First-principles data

cubic perovskite BaMoO3 in Pm-3m; r²SCAN; density of states within about 0.2 eV of the Fermi energy: 0.382 states/eV per atom
orthorhombic Ni2CuIn3 in Cmmm, no. 65; rSCAN; density of states within about 0.2 eV of the Fermi energy: 0.411 states/eV per atom
TiZr2N3 in P-3m1; r²SCAN; density of states within about 0.2 eV of the Fermi energy: 0.323 states/eV per atom
Ba2Bi in I4/mmm, +2% biaxial strain in the (001) plane; PBE; density of states within about 0.2 eV of the Fermi energy: 0.584 states/eV per atom; strain energy per atom: 3.988 meV/atom; average in-plane stress (tensile positive): 0.714 GPa
TiNbN2 in P4/mmm, +0.5% uniaxial strain along [001]; r²SCAN; density of states within about 0.2 eV of the Fermi energy: 0.424 states/eV per atom; average vF: 8.516 10⁵ m/s
tetragonal BaNi2PAs in P4mm, no. 99, uniaxially strained by +1.6% along [110]; PBE; density of states within about 0.2 eV of the Fermi energy: 0.779 states/eV per atom; spin polarisation of the electronic states near the Fermi level: -41.78 %; maximum site-projected spin moment: 0.200 Bohr magnetons; strain energy per atom: 0.867 meV/atom; stress along the uniaxial loading direction (positive for tension): 0.932 GPa
WN in P63/mmc, +1.5% biaxial strain in the (0001) plane; LDA; density of states within about 0.2 eV of the Fermi energy: 0.323 states/eV per atom
B1 hafnium carbide; PBEsol; density of states within about 0.2 eV of the Fermi energy: 0.144 states/eV per atom; Voigt–Reuss–Hill shear modulus: 191.6 GPa; polycrystalline Young's modulus (Hill): 459.6 GPa; C11: 553.4 GPa; C12: 105.2 GPa; C44: 172.6 GPa; vs measured: shear modulus 179 GPa (rock salt), Young's modulus 421 GPa (298 K), C11 500 GPa, C12 114 GPa (B1 NaCl, 298 K), C44 180 GPa
NbNiSi in F-43m; PBE; density of states within about 0.2 eV of the Fermi energy: 0.954 states/eV per atom; average vF: 3.054 10⁵ m/s; Voigt–Reuss–Hill shear modulus: 70.06 GPa; polycrystalline Young's modulus (Hill): 185.6 GPa; C11: 261.2 GPa; C12: 133.8 GPa
rhombohedral NbMoCN in R3m, no. 160; PBE; density of states within about 0.2 eV of the Fermi energy: 0.396 states/eV per atom; average vF: 5.196 10⁵ m/s
orthorhombic CoCu3 in Cmmm, no. 65, uniaxially strained by +3% along [100]; WC; density of states within about 0.2 eV of the Fermi energy: 0.686 states/eV per atom; average vF: 3.368 10⁵ m/s; spin polarisation of the electronic states near the Fermi level: -49.53 %; maximum site-projected spin moment: 1.356 Bohr magnetons
hexagonal BaPtSn in P-6m2, no. 187; PBEsol; density of states within about 0.2 eV of the Fermi energy: 0.820 states/eV per atom; average vF: 4.238 10⁵ m/s
cubic Ba2ZrRuO6 in Fm-3m, no. 225, (001) biaxial strain, ε∥ = -3%, ε⊥ = 0; PBE; density of states within about 0.2 eV of the Fermi energy: 0.251 states/eV per atom; spin polarisation of the electronic states near the Fermi level: -92.76 %; maximum site-projected spin moment: 1.378 Bohr magnetons; average in-plane stress (tensile positive): -14.14 GPa
CoAuZn3 in P3m1; PBEsol; density of states within about 0.2 eV of the Fermi energy: 0.614 states/eV per atom
MoSn2S2Se4 in P-3m1, at 3 GPa; rSCAN (remark: doubtful); density of states within about 0.2 eV of the Fermi energy: 0.179 states/eV per atom
hexagonal YMg3Si2 in P6/mmm, no. 191; r²SCAN; density of states within about 0.2 eV of the Fermi energy: 0.427 states/eV per atom
TaTiC in P-3m1; SCAN; density of states within about 0.2 eV of the Fermi energy: 0.773 states/eV per atom
rhombohedral AgAl in R-3m, no. 166; PBEsol+D3; density of states within about 0.2 eV of the Fermi energy: 0.348 states/eV per atom; average vF: 9.118 10⁵ m/s
tetragonal ScGa2AlO6 in P4/mmm, no. 123, P = 6 GPa; rSCAN; density of states within about 0.2 eV of the Fermi energy: 0.510 states/eV per atom
trigonal AuSbPI in P3m1, no. 156; PBE+D3(BJ); density of states within about 0.2 eV of the Fermi energy: 0.523 states/eV per atom
Ag2AuSn in P3m1; PBEsol; density of states within about 0.2 eV of the Fermi energy: 0.303 states/eV per atom; average vF: 11.08 10⁵ m/s
tetragonal Mn6SnGeC2 in P4/mmm, no. 123; PBE (remark: doubtful: the average over energy may be far from the value at the Fermi level itself, and can even change the other way); density of states within about 0.2 eV of the Fermi energy: 0.777 states/eV per atom; spin polarisation of the electronic states near the Fermi level: -38.62 %
rhombohedral Fe2Ni5 in R-3m, no. 166, (11-20) biaxial strain, ε = +1.5%; r²SCAN; density of states within about 0.2 eV of the Fermi energy: 0.922 states/eV per atom; spin polarisation of the electronic states near the Fermi level: -69.90 %; maximum site-projected spin moment: 2.810 Bohr magnetons
cubic AgZn in Pm-3m, no. 221, same cell size and shape as AgCd; PBEsol; density of states within about 0.2 eV of the Fermi energy: 0.285 states/eV per atom; average vF: 13.51 10⁵ m/s
vacancy-ordered double perovskite cesium hexachlorotungstate(IV) in Fm-3m, no. 225; rSCAN; density of states within about 0.2 eV of the Fermi energy: 1.339 states/eV per atom
tetragonal GeInSbSe4 in I-4m2, no. 119, same cell size and shape as GeBiSbSe4; LDA (remark: doubtful); density of states within about 0.2 eV of the Fermi energy: 0.189 states/eV per atom
trigonal Na2Ga2Se3Te in P3m1, no. 156, same cell size and shape as In2Ga2Se3Te; LDA; density of states within about 0.2 eV of the Fermi energy: 0.794 states/eV per atom
tetragonal W2ZrSi2 in I4/mmm, no. 139; PBE; density of states within about 0.2 eV of the Fermi energy: 0.783 states/eV per atom
orthorhombic HfZr3CN3 in Amm2, no. 38; AM05; density of states within about 0.2 eV of the Fermi energy: 0.260 states/eV per atom
trigonal EuCdZnP2 in P3m1, no. 156, (11-20) biaxial strain, ε = +3%; r²SCAN (remark: doubtful); density of states within about 0.2 eV of the Fermi energy: 0.196 states/eV per atom; spin polarisation of the electronic states near the Fermi level: 92.23 %
tetragonal CdHgO2 in P4/mmm, no. 123; TPSS; density of states within about 0.2 eV of the Fermi energy: 0.167 states/eV per atom; average vF: 3.500 10⁵ m/s
tetragonal K4Cd2CS2 in P4/mmm, no. 123; r²SCAN; density of states within about 0.2 eV of the Fermi energy: 0.493 states/eV per atom